MgPb5Se3Te3 (P3m1) by GGA-PBEsol (remark: without LO-TO splitting) → maximum zone-center phonon frequency (no LO-TO splitting) 269 cm⁻¹
HfO₂ (P4₂/nmc), at 20 GPa by GGA-PBEsol (remark: without LO-TO splitting) → maximum zone-center phonon frequency (no LO-TO splitting) 740 cm⁻¹ [measured: HfO2 (P21/c) at ambient pressure: highest zone-centre phonon 773 cm⁻¹ (Raman scattering)]